## NiO2, 2D sheet, double layer, interlayer rotation 180°, O at the Ni top site
DFT-LDA results
adhesion energy between the two layers: 0.173 J/m2

## Na4SiGeO6 [Cm], 1 + 1 superlattice
HSE06 hybrid DFT results
hole eff. mass (directional harmonic avg.): 3.663 mₑ

## CoCu2Al2 [Imm2]
DFT-LDA results
mean density of states in a window of roughly ±0.4 eV centred on EF: 0.488 states/eV per atom

## NbCuNi [Imma], 1/1 superlattice
SevenNet-l3i5 (machine-learned potential) results
Hill-averaged shear modulus GH: 63.82 GPa
E_VRH: 171.6 GPa
highest phonon frequency at q = 0 for the cell used in the calculation: 386.2 cm-1
Poisson's ratio from the Hill-averaged bulk and shear moduli: 0.344
longitudinal wave speed cL in a polycrystal: 5.513 km s⁻¹
speed of sound (shear waves, polycrystal): 2.688 km s⁻¹

## HgRu2P [Cmcm]
PBEsol+DMFT results
maximum long-time d-shell magnetic moment in the paramagnetic phase: 0.179 Bohr magnetons
largest equal-time local magnetic moment of any d shell: 1.458 Bohr magnetons
mass enhancement m*/m: 1.274

## Au3PdIn [P3m1]
r2SCAN meta-GGA results
mean atomic volume: 20 Å³/atom

## ZrSnS2Se2 [Cm]
rVV10 results
mean atomic volume: 26 Å³/atom

## MgIr2CoC [P4/mmm]
BLYP results
remark: doubtful
mean atomic volume: 13 Å³/atom

## HfZrNi2Si2Ge2 [Pmm2], 1 + 1 superlattice
HSE12 results
mean density of states in a window of roughly ±0.4 eV centred on EF: 0.388 states/eV per atom

## ScGaNb2O8 [P2], 1/1 superlattice
HSE06 hybrid DFT results
E_f: -2.9 eV/atom

## Ga2Se2S [I41md]
DFT-LDA results
remark: doubtful: it includes the strain energy of another functional's geometry
E_f: -0.6 eV/atom

## MoO3 [P63]
HSE06 hybrid DFT results
mean atomic volume: 12 Å³/atom
expt.: MoO3 (Pnma): volume = 12.69 Å³/atom (diffraction)

## Li4AgAuSb2 [P-4m2], 1 + 1 superlattice
DFT-LDA results
mean atomic volume: 17 Å³/atom

## MnS2 [P-3m1]
r2SCAN meta-GGA results
maximum local spin moment: 3.098 Bohr magnetons
expt.: MnS2 (Pa-3): ordered moment = 5 μB (for Mn, 4.2 K)

## Ti4CdAu [P4/mmm], 1/1 superlattice
PET-OMAD-S (machine-learned potential) results
E_f: -0.2 eV/atom

## AgAu [Pbcm], 2/2 superlattice
DFT (PBEsol) results
bulk modulus B: 143 GPa

## MoWO6 [P3], 2/2 superlattice
DFT-LDA results
remark: doubtful: it includes the strain energy of another functional's geometry
E_f: -2.4 eV/atom

## NiPdSi [P4/nmm]
PET-OMat-S (machine-learned potential) results
E_f: -0.7 eV/atom

## NaTmS2 [R-3m]
HSE06 hybrid DFT results
magnetic moment per atom: 0.5 Bohr magnetons per atom

## Ti4CO2N [P4/mmm], 1/1 superlattice
r2SCAN meta-GGA results
mean density of states in a window of roughly ±0.4 eV centred on EF: 0.510 states/eV per atom

## YLuH2ClI3 [P3m1], 2/2 superlattice
r2SCAN+D3(BJ) results
conduction-band effective mass: 1.31 mₑ

## Sr2CaNBi [P4/mmm]
PET-MAD-S 1.6 (machine-learned potential) results
mean atomic volume: 27 Å³/atom

## ZrTaSiGe3 [Pmm2], 1 + 1 superlattice
HSE06 hybrid DFT results
E_f: -0.3 eV/atom

## Ga2Se2Te [I41md]
r2SCAN+rVV10 results
lowest photon energy hν with α ≥ 10 μm⁻¹: 2.791 eV
reflectance (589 nm): 25.03 %
index of refraction at 589 nm: 3.002
optical constant k at λ = 589 nm: 0.008
index of refraction at 193 nm: 1.926
optical constant k at λ = 193 nm: 1.945

## NbVFe [Pmmn], 2 + 2 superlattice
DFT (PBEsol) results
avg. distance from Nb to its 14 NNs: 2.832 Å

## LaAuInGa2 [Imm2]
MACE-MPA-0 (machine-learned potential) results
E_f: -0.6 eV/atom

## Sc2SeSF2 [P4mm], 1/1 superlattice
DFT (PBEsol) results
hole eff. mass (directional harmonic avg.): 0.460 mₑ

## Cs3RbK2BiAs [P3m1], 1/1 superlattice
HSE06 hybrid DFT results
theoretical density: 3.609 g cm⁻³
mean nearest-neighbour distance: 3.682 Å
a: 6.186 Å
lattice parameter c: 11.75 Å
avg. distance from Bi to its 11 NNs: 3.946 Å
avg. distance from As to its 11 NNs: 3.871 Å

## ZrSeHI, sheet, two layers, turned 180°, Se over I
r2SCAN+D3(BJ) results
remark: doubtful
ionization energy: 3.1 eV

## SrInSnH [P3m1]
DFT (PBEsol) results
conduction-band effective mass: 0.18 mₑ

## Co [Fm-3m]
DFT-LDA results
magnetic moment per atom: 1.5 Bohr magnetons per atom
expt.: saturation moment per atom = 1.7 μB (close-packed cubic)

## HfSSe, 2D sheet, 2L, parallel, top-layer Se over bottom-layer S
DFT-LDA results
remark: doubtful
ionization energy: 5.7 eV